DFT results

DFT-r2SCAN predicts that GaZnAgTe3 [Cm, monoclinic] has a lattice thermal conductivity along a at 300 K by the Boltzmann equation in r2SCAN of 2.84 W/(m K), a lattice thermal conductivity along b at 300 K by the Boltzmann equation in r2SCAN of 3.56 W/(m K), a lattice thermal conductivity along c at 300 K by the Boltzmann equation in r2SCAN of 2.73 W/(m K), a free path beyond which half of the heat is carried at 300 K by the Boltzmann equation in r2SCAN of 101.8 nm, a mean lattice thermal conductivity with one isotope of each element at 300 K by the Boltzmann equation in r2SCAN of 3.11 W/(m K) and a share of the heat-carrying phonons' scattering that is by four-phonon collisions at 300 K by the Boltzmann equation in r2SCAN of 22.1 %.
DFT-r2SCAN predicts that Cu2LiGe [Fm-3m, cubic] has a phonon-limited resistivity at 300 K along the best direction in r2SCAN, with any correction for spin-orbit coupling of 7.22 μΩ cm.
r2SCAN+rVV10 gives SrLi2Br4 [Pnma, orthorhombic] a formation energy of -2.01 eV/atom.
DFT-r2SCAN gives BaO3 [Aea2] a shear modulus of 18 GPa and a Young's modulus of 49 GPa.
DFT-HSE06 gives Sr3B2S6 [C2/c, monoclinic] a computed least direct gap of 3.35 eV and a computed band gap with spin-orbit coupling of 3.30 eV.
r2SCAN+rVV10 gives SnRh2Ba2 [Immm, orthorhombic] a spin polarisation of the current, negative for the minority spin of 0.00 %, a root-mean-square Fermi velocity of 3.48 10⁵ m/s, a lowest plasma frequency of any direction of 1.90 eV, a resistivity times mean free path of 16.4 10⁻¹⁶ Ω m², a resistivity times mean free path, along the best axis of 11.9 10⁻¹⁶ Ω m² and a resistivity times mean free path, along the worst axis of 46.5 10⁻¹⁶ Ω m².
DFT-r2SCAN gives Heusler CuAuZn2 [Fm-3m] a formation energy of -0.16 eV/atom.
r2SCAN+U predicts that YCrO4 [I41/amd] has a largest atomic moment of 0.80 μB, a magnetisation of 0.15 T and a lead of parallel spins over the best other order of 5 meV per magnetic atom.
r2SCAN+D4 gives Hg3Br2 [Fdd2, orthorhombic] a magnetic moment of 0.00 μB/atom.
strained cells' levels (r2SCAN, without spin-orbit coupling) predicts that carbon (C) [Immm, orthorhombic] has a holes' deformation potential of 1.3 eV.
r2SCAN with the coupling to phonons gives In4Mg4Nd3 [Immm, orthorhombic] a Sommerfeld coefficient γ in r2SCAN, with any correction for spin-orbit coupling of 9.05 mJ/(mol K²).
r2SCAN0 predicts that pyrochlore dysprosium stannate has a density of 8.15 g/cm³ and an energy above competing phases of -74 meV/atom.
AMSET without the carriers' screening of phonons (r2SCAN's bands fitted to HSE06's, with spin-orbit coupling) predicts that chalcopyrite BeSiAs2 has a share of polar phonons in the pure crystal's scattering of holes at 600 K of 79 %, a ratio of the best axis's peak power factor with holes at 600 K by AMSET to the worst axis's at that doping of 1.0, a peak power factor with holes at 600 K by AMSET along the best axis of 44.8 μW/(cm K²), a conductivity with 10¹⁹ holes per cm³ at 600 K by AMSET of 147 S/cm and a mobility with 10¹⁹ holes per cm³ at 600 K by AMSET of 92 cm²/(V s).
DFT-r2SCAN gives Zn5Au5Sr2 [Cmmm, orthorhombic] a formation energy of -0.47 eV/atom.
PBEsol, with independent particles gives half-Heusler MgPdSb [F-43m] (gap: HSE06, wavelength: 365, period: 100, width: 30, height: 150) a film's refractive index n at 365 nm of 2.87 and a film's extinction coefficient k at 365 nm of 2.97.
DFT-r2SCAN predicts that Tl2Cu2Zr3 [I4/mmm, tetragonal] has a largest atomic moment of 0.40 μB, a magnetisation of 0.00 T, a size of the spin polarisation at Fermi level of 0.00 % and a lead of parallel spins over the best other order of -4 meV per magnetic atom.
DFT-r2SCAN gives the (1 1 0) facet of PtFe7 [Im-3m, cubic] a surface energy of 2.37 J/m2.
r2SCAN+rVV10 gives Na2ZrS3 [C2/m] a lattice thermal conductivity along a at 300 K by the Boltzmann equation in r2SCAN of 3.07 W/(m K), a lattice thermal conductivity along b at 300 K by the Boltzmann equation in r2SCAN of 2.64 W/(m K), a lattice thermal conductivity along c at 300 K by the Boltzmann equation in r2SCAN of 2.05 W/(m K), a free path beyond which half of the heat is carried at 300 K by the Boltzmann equation in r2SCAN of 21.5 nm, a mean lattice thermal conductivity with one isotope of each element at 300 K by the Boltzmann equation in r2SCAN of 2.54 W/(m K) and a share of the heat-carrying phonons' scattering that is by four-phonon collisions at 300 K by the Boltzmann equation in r2SCAN of 10.0 %.
DFT-r2SCAN predicts that Fe2CaSi2 [I4/mmm, tetragonal] has a largest atomic moment of 2.35 μB, a magnetisation of 0.00 T, a size of the spin polarisation at Fermi level of 0.00 % and a lead of parallel spins over the best other order of -7 meV per magnetic atom.
HSEsol predicts that TaCu3Te2S2 [Cmm2, orthorhombic] has an electronic permittivity of 6.59, a lowest optical vibration at Γ of 68 cm⁻¹ and a highest vibration at Γ, with the longitudinal shift of 429 cm⁻¹.
r2SCANh gives nordenskiöldine (CaSnB2O6) a volume of 10.9 Å³/atom. In experiments on it, the volume is 10.96 Å³/atom (diffraction).
DFT-r2SCAN gives the (1 1 -3) facet of calcium magnesium tungstate (Ca2MgWO6) [P21/c, monoclinic] a surface energy of 1.31 J/m2.
HSE06, on the structure from r2SCAN, of the electrons alone, at long wavelengths predicts that V3K3O8 [P-3m1, trigonal] has a birefringence of 0.083 and a refractive index of 1.903.
DFT-r2SCAN gives MgIr3 [Imm2] a magnetic moment of 0.00 μB/atom.
DFT-r2SCAN predicts that HgAs2O6 [P-31m] has a volume of 11.5 Å³/atom. Experimentally, it has a volume of 11.28 Å³/atom (293 K, diffraction).
r2SCAN+U predicts that Ag3NiF6 [P21/c] has a density of 6.16 g/cm³ and an energy above competing phases of 12 meV/atom.
r2SCAN with the coupling to phonons gives Ho3O2Se [P-3m1, trigonal] (spin-orbit: if heavy) a Sommerfeld coefficient γ in r2SCAN, with any correction for spin-orbit coupling of 8.80 mJ/(mol K²).
DFT-r2SCAN predicts that SnZr8Si7 [P-1, triclinic] has a magnetic moment of 0.00 μB/atom.
r2SCAN+rVV10 gives chalcopyrite CuAlSe2 [I-42d] a density of 4.83 g/cm³, an energy above competing phases of -35 meV/atom and a cohesive energy of 4.05 eV/atom. Experiment gives it a density of 4.7 g/cm³ (chalcopyrite).
DFT-r2SCAN gives Fe6TcSi [Cmmm, orthorhombic] a magnetic moment of 1.93 μB/atom.
a fit to the RPA's screening (on r2SCAN's bands) gives BaSr2Y6O12 [P-6] an inverse range of the screening of 1.41 Å⁻¹.
r2SCAN+rVV10 with independent particles and HSE06's gap, where absorption reaches 1 per μm gives TaCu3TeSe2S [Cm, monoclinic] (remark: by direct transitions alone, 0.63 eV above the indirect gap) a photon energy at which absorption reaches 1 per μm of 2.77 eV.